The (010) surface of ordered Sn0.5Ge0.5Te (Cm) (8.6 Å film) was studied in hybrid DFT (HSE06), where its computed E_g equals 0.81 eV.
The (11-20) surface of ordered GaP0.5As0.5 (P3m1) (5.9 Å film) was studied in PBE0@PBE, where its computed E_g equals 2.22 eV. In experiments on bulk GaP0.5As0.5 (alloy, F-43m), the band gap is 2.0 eV (300 K).
The (010) surface of GeSiN2O (Cc) (11.4 Å film) was studied in DFT-PBE, where its computed E_g equals 2.35 eV.
ordered Mg0.5Zn0.5O (P4/mmm) was studied in DFT-PBE, where its computed E_g equals 1.84 eV. In experiments on Mg0.5Zn0.5O (alloy), the band gap is 4.5 eV (film).